Cs2Mo15S19 (R-3c): calculated and measured properties

Volume. Calculations give 20.84 Å³/atom with r²SCAN. Experiment gives 20.42 Å³/atom (293 K, diffraction).